Y2MnAsO8 (#119) by HISS → largest atomic spin magnetic moment 1.671 μB
hafnium tantalum vanadium carbide Hf2Ta2V3C7 (#166), Zr(Ta) center, 25% Zr substitution by DFT-PBEsol → electronic density of states near the Fermi level (within about 0.4 eV) 0.396 states/eV per atom
intermetallic Sc3Ir2Ga4, slab model of the (001) surface, ~14 Å thick, indexed on the ordered crystal's axes, outermost Ga replaced by Pb by v2-sregTM → electronic density of states near the Fermi level (within about 0.2 eV) 0.399 states/eV per atom
VRh8 (I4/mmm) by PET-OMAD-S (machine-learned potential) → bulk modulus B 273 GPa
intermetallic Mg9In2Al (#123) by optB86b-vdW → electronic density of states near the Fermi level (within about 0.4 eV) 0.405 states/eV per atom
intermetallic CaLa2Ag6 (#191), (10-10) slab, 21.4 Å thin film by r2SCAN+SOC (remark: doubtful: it includes the strain energy of another functional's geometry) → surface formation energy 0.99 J m-2
palladium telluride Pd2Te3 (#167), I(Te) center, sublattice concentration 1/18 by DFT-r2SCAN (remark: doubtful: it relaxed to a cell whose proportions differ from the given one's by over 8%) → electronic density of states near the Fermi level (within about 0.4 eV) 0.519 states/eV per atom
HfZrAl (P63/mmc) by DFT-HSE06 → average volume per atom 20.2 Å³/atom
La4SbP2Se (#10), neutral Sb(Se) center, pure-element reservoirs, 32-atom supercell by DFT-HSE06 (remark: doubtful: it includes the strain energy of another functional's geometry) → formation energy 1.72 eV
orthorhombic YbF3, Br(F) center (2-fold site), sublattice concentration 1/24 by DFT-PBEsol (remark: doubtful) → energy of substitution 3.47 eV
Ag3AsSe4 (#215), Si(As) center, sublattice concentration 1/4 by r2SCAN+SOC (remark: doubtful: it includes the strain energy of another functional's geometry) → energy of substitution -1.39 eV
Ba2WO5 (Pnma), Mn substituting for W, 1 in 4 by DFT-HSE06 (remark: doubtful) → theoretical width of the largest electronic gap close to EF 0.958 eV; vs measured: undoped Ba2WO5 (Pnma): band gap = 3.9 eV (powder, UV-vis diffuse reflectance)
In5SnSb3Te (#1), Mg(In) center (site 5 of 5), sublattice concentration 1/15 by DFT-r2SCAN → cell length a 6.542 Å, b-axis length 8.068 Å, unit-cell parameter c 8.063 Å, doped-site bond distance d_avg, averaged over the 4 nearest neighbours 2.820 Å, change in cell volume per atom -0.622 %
intermetallic BaScAu (#129), (100) slab, 9.6 Å thin film by MACE-MPA-0 (machine-learned potential) → surface formation energy 0.55 J m-2
yttrium silver selenide YAgSe2 (#113), (100) slab, 9.9 Å thin film by r2SCAN+rVV10 → EA 4.38 eV
intermetallic La3Rh2Pt7 (#12), neutral V(Pt) center (6-fold site), 36-atom simulation cell by DFT-r2SCAN → electronic density of states near the Fermi level (within about 0.4 eV) 0.712 states/eV per atom